DFT results

Formula & Symmetry & System & experiment & Theory & Remark & Result \\
\hline
Sb2Te3 & - & sheet, +1% biaxial strain in its plane & - & PET-OMAD-S+D3(BJ) (machine-learned potential) & - & strain energy E$_{s}$ 0.961 meV/atom; avg. in-plane σ$_{2D}$ (tension > 0) 0.502 N/m \\
rock-salt NaF & Fm-3m & - & band gap = 11.5 eV & HSE06@PBE & - & theoretical bandgap 8.94 eV \\
tetragonal InGaN$_{2}$ & P$\bar{4}$m2 & +1% biaxial strain parallel to (001), zero out-of-plane strain & - & PBE+D4 & - & strain energy E$_{s}$ 2.377 meV/atom; ⟨σ$_{∥}$⟩ (tension positive) 3.154 GPa \\
ZrSnS$_{2}$Se$_{2}$ & - & 2D form, isotropic in-plane strain of -3% & - & PET-MAD-S 1.6 (machine-learned potential) & - & strain energy E$_{s}$ 19.19 meV/atom; avg. in-plane σ$_{2D}$ (tension > 0) -2.630 N/m \\
tetragonal Fe$_{4}$SbAs & P4mm & -2.4% equibiaxial strain in (110) & - & PET-OMat-S (machine-learned potential) & - & strain energy E$_{s}$ 10.10 meV/atom; ⟨σ$_{∥}$⟩ (tension positive) -4.645 GPa \\
FeAl & Pm-3m & at 7.5 GPa & FeAl (CsCl type, Pm-3m) at ambient pressure: a = 2.9 Å; FeAl (Pm-3m) at ambient pressure: density = 5.56 g/cm³ & PBEsol & - & unit cell dimension a 2.811 angstrom; crystal density 6.190 g/cm³; average nearest-neighbor distance ⟨d$_{NN}$⟩ 2.435 angstrom; minimum distance from Fe to its nearest neighbors 2.435 angstrom; maximum first-shell Fe–neighbour separation r$_{max}$ 2.435 angstrom; change in cell volume -3.567 % \\
trigonal SnSi$_{4}$C$_{3}$Ge$_{2}$ & P3m1 & under 10 GPa pressure & - & RPBE & - & theoretical bandgap 0.00 eV \\
rocksalt ScN & - & +4.5% biaxial strain parallel to (001), zero out-of-plane strain & - & PBE & - & lowest optical-branch frequency at the BZ center (negative for an imaginary mode) 135.6 1/cm \\
monoclinic Bi$_{3}$SbSe$_{3}$Te$_{3}$ & Cm & +2% equibiaxial strain in (001) & - & r²SCAN & - & strain energy E$_{s}$ 3.200 meV/atom; ⟨σ$_{∥}$⟩ (tension positive) 0.785 GPa \\
trigonal GaAlNP & P3m1 & uniaxial ε_[11$\bar{2}$0] = +2.4%, ε$_{⊥}$ = 0 & - & PET-OMat-S (machine-learned potential) & - & lowest optical-branch frequency at the BZ center (negative for an imaginary mode) 108.9 1/cm \\
In$_{3}$Al$_{2}$GaSe$_{4}$Te$_{2}$ & - & 2D form, ε = +3% along the shortest lattice translation, zero transverse strain & - & PBE0@PBE & - & theoretical direct band gap 2.970 eV \\
tetragonal SrHfN$_{2}$ & P4/nmm & under 20 GPa pressure & - & PBEsol & - & volume 14.4 Å3/atom \\
cubic perovskite CaTiO$_{3}$ & - & - & CaTiO3 (Pnma): volume = 11.18 Å³/atom (298 K, diffraction) & LDA & - & volume 11.1 Å3/atom \\
L12 Pt$_{3}$Ga & - & - & Pt3Ga (P4/mbm): volume = 14.76 Å³/atom (diffraction) & PET-MAD-S 1.6 (machine-learned potential) & - & volume 14.9 Å3/atom \\
orthorhombic NbW$_{3}$S$_{8}$ & Pmm2 & -2.4% uniaxial deformation along [001] & - & PBE+D3(BJ) & - & maximum first-shell S–neighbour separation r$_{max}$ 2.435 angstrom; avg. transverse strain ε$_{T}$ 0.402 % \\
hexagonal SrAlSn & P6$_{3}$/mmc & - & - & PBEsol & - & volume 27.7 Å3/atom \\
tetragonal Gd$_{3}$Rh$_{5}$B$_{2}$ & P4/mbm & - & - & PBE+U & - & E$_{form}$ -0.69 eV atom⁻¹ \\
tetragonal HfSnSi$_{2}$O$_{8}$ & I$\bar{4}$ & - & - & SevenNet-0 (machine-learned potential) & - & second-order elastic constant C$_{44}$ 68.19 GPa \\
monoclinic Li$_{2}$TaNbO$_{6}$ & C2 & +2% equibiaxial strain in (100) & - & PBEsol & doubtful & harmonic mean of the directional hole effective masses 1.520 m₀ \\
Ba2SnTiO6 & P4/mmm & -3% biaxial strain in the (001) plane & - & TPSS & doubtful & harmonic mean of the directional hole effective masses 1.361 m₀ \\
SbNb2VO10 & Pm & - & - & WC & doubtful: it includes the strain energy of another functional's geometry & E$_{form}$ -2.20 eV atom⁻¹ \\
orthorhombic GaAlAsSb & Pmm2 & - & - & PBEsol & - & lowest optical-branch frequency at the BZ center (negative for an imaginary mode) 63.53 1/cm \\
hexagonal B$_{4}$N$_{3}$P & P$\bar{6}$m2 & - & - & LDA & - & second-order elastic constant C$_{13}$ -0.39 GPa; second-order elastic constant C$_{33}$ 29.83 GPa; second-order elastic constant C$_{44}$ 5.54 GPa \\
tetragonal In$_{2}$NiF$_{4}$ & I4/mmm & - & - & LDA+U & not the ground state & magnetization M 0.29 μB per atom \\